Simulation summary

Task: estimate the r²SCAN+rVV10 result for DyLaO₂Cl₂ [P4/nmm].
Answer: shear modulus 40 GPa and Young's modulus 104 GPa

Task: estimate the r²SCAN+rVV10 result for Cu₂BiSbS₄ [P2₁/c].
Answer: energy of formation -0.35 eV per atom

Task: estimate the r²SCAN result for InIrB₂O₆ [R-3].
Answer: calculated band gap 2.58 eV

Q: What does DD-r²SCANH with spin-orbit coupling give for chalcopyrite AgGaSe2 [I-42d]?
A: The calculated band gap is 1.53 eV.
Experimentally, it has a band gap of 1.8 eV (chalcopyrite, 298 K, direct).

Q: What does HSEsol give for MgLaKTeO₆ [I-4]?
A: The energy of formation is -2.32 eV per atom.

Task: estimate the a Pourbaix diagram (r²SCAN, with tabulated energies of ions and oxides) result for La₃Sb₂Se₃ [P4/nmm] (pH: 7).
Answer: driving force to decompose in water at pH 7 and 0 V 0.65 eV per atom, share of its atoms other than O and H that dissolve or leave as gas at pH 7 and 0 V 38 % and volume of the solids with oxygen that it turns into at pH 7 and 0 V, over its own 0.0

Task: estimate the r²SCAN+rVV10 result for the (111) surface of Zr2Si [I4/mcm].
Answer: surface energy 2.42 J/m²

Task: estimate the r²SCAN result for Li2NbF6 [P-31m].
Answer: energy of formation -3.26 eV per atom

Task: estimate the r²SCAN+rVV10 result for MgHg4SeS4 [P1].
Answer: energy of formation -0.47 eV per atom

Task: estimate the r²SCAN result for a dilute P solute in RhGe2 [Cmce].
Answer: heat of solution of P -0.23 eV, heat of solution of P at saturation 0.52 eV, change of volume by one atom of P -3.2 Å³ and excess of the heat at saturation over that from the element 0.75 eV

Task: estimate the r²SCAN+rVV10 result for ordered KTe₀.₅Se₁.₅ [P2₁3].
Answer: shear modulus 7 GPa and Young's modulus 18 GPa

Task: estimate the r²SCAN+U result for MoTaO₅ [C2/m].
Answer: density 6.15 g/cm³ and energy above competing phases 45 meV/atom

Task: estimate the r²SCAN result for Ni6PtSb [Fm-3m].
Answer: volume 12.3 Å³ per atom

Q: What does r²SCAN give for TiSr₄O₆ [I4/mmm]?
A: The density is 4.93 g/cm³, the energy above competing phases is 20 meV/atom and the cohesive energy is 5.81 eV/atom.

Task: estimate the r²SCAN+rVV10 result for the AlIn₂Hf₄N₂ (0001) surface [P6₃/mmc].
Answer: surface energy 0.67 J/m²

Task: estimate the r²SCAN result for Al₂Zn₃Ca [P6/mmm].
Answer: volume 18.1 Å³ per atom